Computed values

BaPtSi3 (I4mm), (100) surface, 6.6 Å film by DFT-LDA → WF 3.59 eV
tetragonal Al3As2Sb (I-4m2), Sn-on-Sb substitution, site fraction 1/5 by r2SCAN meta-GGA (remark: doubtful: it includes the strain energy of another functional's geometry) → substitutional energy 1.62 eV
wurtzite indium monophosphide(11-20) surface (P63mc), t_film = 10.4 Å by vdW-DF-cx → valence band maximum below the vacuum level 5.37 eV [measured: InP (phase not stated): ionisation energy = 5.69 eV (photothreshold)]
Al4AsP3 (P-43m), neutral As-on-Al antisite, 32-atom cell, from the pure elements by PBE+D3 (remark: doubtful: it includes the strain energy of another functional's geometry) → formation energy 2.43 eV
cubic dilithium sulfide(110) surface, t_film = 8.1 Å by DFT (PBE) → calculated minimum vertical band gap 3.599 eV
KLiMnO2 (C2/m), Fe substituting for Mn, 1 in 6 by PBE+U → net spin magnetic moment per cell 29 μB, maximum local spin moment 4.481 μB
monoclinic iron orthotantalate (FeTaO4) (P21/c), (001) facet, t_film = 7.6 Å by MACE-MPA-0 (machine-learned potential) (remark: not the ground state) → surface formation energy 1.12 J m-2
monoclinic diindium trioxide (In2O3) (C2/c), (001) facet, t_film = 5.3 Å by r2SCAN meta-GGA → valence band maximum below the vacuum level 7.01 eV [measured: In2O3 (Ia-3): ionisation energy = 8.15 eV]
β-BaZn2As2 (I4/mmm), neutral As antisite on the Zn site, 25-atom supercell, referenced to the pure elements by DFT (PBEsol) → formation energy 1.99 eV
Ba2SrO3 (P-3m1), neutral Cu interstitial, 24-atom cell by HSE06 hybrid DFT (remark: doubtful) → net spin magnetic moment per cell 0.000 μB, maximum local spin moment 0.000 μB
triclinic Sb4S5Se (P1), Pb-on-Sb substitution (site 2 of 4), site fraction 1/12 by PBE+D3(BJ) → calculated energy separation between the highest filled and lowest empty states 0.000 eV
2H-molybdenum(IV) telluride (P63/mmc), 2D form, thickness 1 layer by SCAN → EA 3.74 eV [measured: MoTe2 (P63/mmc): electron affinity = 4.14 eV (film, 5.6 nm, UPS valence edge combined with the Tauc gap)]